DFT results

InGa2Sb3 (No. 9), Sb on the In site, Δμ at the growth limit of lowest defect ΔH_f
functional: r2SCAN+rVV10 with HSE06 band edges
remark: further charges may be stable
formation energy (E_F = E_g/2): 1.46 eV

orthorhombic GeS (001) (No. 62), terminated by S over Ge, from the bulk band edges
functional: r2SCAN+rVV10
valence band maximum below the vacuum level: 5.62 eV
experiment: GeS (orthorhombic (GeS-type, Pnma)): ionisation energy = 5.7 eV (photoemission)

Y2MoO3(SeO3)3 (No. 2), Y vacancy, Wyck. 2i, x/a = 0.27, y/b = 0.36, z/c = 0.49
functional: r2SCAN with HSE06 band edges
remark: further charges may be stable
ε(1+/1-) − E_v: 0.95 eV
E_c − ε(1+/1-): 3.23 eV
ε(1-/2-) − E_v: 1.72 eV
E_c − ε(1-/2-): 2.46 eV
ε(2-/3-) − E_v: 1.92 eV
E_c − ε(2-/3-): 2.27 eV

Mn2CoSn3 (010) (No. 65), terminated by a half layer of CoSn over Sn
functional: r2SCAN
E_vac − E_F: 4.28 eV

orthorhombic MgSiO3 perovskite, Mn at the Mg position
functional: r2SCAN with HSE06 band edges
PL FWHM (300 K, electron capture, initial charge +1): 0.89 eV

ZrO2 (No. 29), Au at the Zr position, Δμ at the growth limit of lowest defect ΔH_f
functional: r2SCAN with HSE06 band edges
charge-state +1 formation energy (E_F at the VB maximum): 2.24 eV
charge-state 0 formation energy (E_F at the VB maximum): 3.65 eV
charge-state -1 formation energy (E_F at the VB maximum): 5.23 eV
charge-state -2 formation energy (E_F at the VB maximum): 8.22 eV
charge-state -3 formation energy (E_F at the VB maximum): 11.57 eV

delta-TaN (No. 225), dilute Sr at the Ta position
functional: r2SCAN
remark: with a chemical potential of -0.6 eV for the replaced atom
enthalpy of dissolution of the solute from its elemental form: -1.41 eV

zinc-blende ZnS (No. 216), defect pair of the S vacancy and Na at the Zn position
functional: r2SCAN
ε(1+/1-) − E_v: 1.45 eV

Cu3Sb0.5As0.5S4 (No. 121), random substitutional alloy
functional: r2SCAN
volume: 18.7 Å³/atom

CaGeSiO5 (No. 15), F at the O position, reduced coordinates (0, 0.07, 0.25), position 4e
functional: r2SCAN with HSE06 band edges
unpaired electron number in the q = +1 state: 0.00
unpaired electron number in the q = 0 state: 1
unpaired electron number in the q = -1 state: 0.00

α-Al2O3 (R-3c), F on O's site next to a vacancy of Al
functional: HSE06
remark: the host may rearrange around F_O–v_Al(+2); the host may rearrange around F_O–v_Al(+1)
ε(2+/1+) − E_v: 0.71 eV
E_c − ε(2+/1+): 7.39 eV

rock-salt GeTe (110), terminated by GeTe over GeTe, from the bulk band edges
functional: r2SCAN+rVV10
valence band maximum below the vacuum level: 4.26 eV